TiV2O4(OH)2 (space group No. 14) / r2SCAN+U / atomic volume 9.9 Å^3/atom
normal spinel MgAl2O4 / PBEsol / atomic volume 9.5 Å^3/atom [measured: volume 9.42 Å³/atom (diffraction)]
Si36B2C33O (space group P31m) / r2SCAN / atomic volume 10.5 Å^3/atom
Zr3AuGa (space group No. 26) / r2SCAN / atomic volume 20.6 Å^3/atom
Cu16ReB15S32 (space group No. 81) / r2SCANh / atomic volume 14.3 Å^3/atom
Ti3Ni3Sb4 (space group No. 220) / r2SCAN / atomic volume 17.4 Å^3/atom
Hf3Pt3In2Sb (space group No. 44) / r2SCAN / atomic volume 21.4 Å^3/atom
BaO6 (space group No. 92) / r2SCAN / atomic volume 24.0 Å^3/atom
NaHf2Ta5Bi (space group No. 129) / r2SCAN / atomic volume 21.5 Å^3/atom
LiBiO2(OH)2 (space group No. 15) / r2SCAN+rVV10 / atomic volume 10.5 Å^3/atom
Cs2InBi3 (space group No. 160) / r2SCAN+rVV10 / atomic volume 37.2 Å^3/atom
Cs2CdSe2 (space group No. 72) / r2SCAN+rVV10 / atomic volume 37.9 Å^3/atom
CsC8Te (space group No. 2) / r2SCAN+rVV10 / atomic volume 19.0 Å^3/atom
Cu12Hg5BeIn12S30 (space group No. 1) / r2SCANh / atomic volume 21.6 Å^3/atom
Ba5Hf3C2O10 (space group No. 51) / r2SCAN / atomic volume 17.0 Å^3/atom
AgPd3O6 (space group No. 65) / r2SCAN / atomic volume 11.4 Å^3/atom
RbLiSe (space group No. 129) / r2SCAN+rVV10 / atomic volume 26.0 Å^3/atom
Ir6ZnAl5 (space group No. 71) / r2SCAN / atomic volume 13.4 Å^3/atom
beta-GeS2 (space group No. 14) / r2SCAN+rVV10 / atomic volume 25.8 Å^3/atom [measured: volume 25.78 Å³/atom (diffraction)]
PdAl5F18 (space group No. 2) / r2SCAN / atomic volume 10.9 Å^3/atom
Na7O2(PO4) (space group No. 8) / PBEsol / atomic volume 14.1 Å^3/atom
BiGa(BO3)2 (space group No. 148) / HSE06 / atomic volume 10.6 Å^3/atom
TaSb (space group No. 225), spin-restricted / r2SCAN+rVV10 / atomic volume 22.0 Å^3/atom
AcS (space group No. 225) / r2SCAN+rVV10 / atomic volume 28.0 Å^3/atom
Bi4Sb3Br21 (space group No. 146) / r2SCAN+rVV10 / atomic volume 33.5 Å^3/atom
Nb14Al6BC7 (space group P63/m) / r2SCAN / atomic volume 14.3 Å^3/atom
MoGaAl (space group No. 109) / HSE06 / atomic volume 14.9 Å^3/atom
Co5Rh16Ge7 (space group No. 123) / r2SCAN / atomic volume 14.2 Å^3/atom
Ba2CuInS4 (space group I-4) / HSE06 / atomic volume 26.1 Å^3/atom
Y3AgSiSe7 (space group No. 173) / r2SCAN+rVV10 / atomic volume 23.2 Å^3/atom
ThMo6Se6S2 (space group R-3) / r2SCAN+rVV10 / atomic volume 19.9 Å^3/atom
Gd7Cu16ZnO32 (space group No. 1) / r2SCAN+U / atomic volume 11.0 Å^3/atom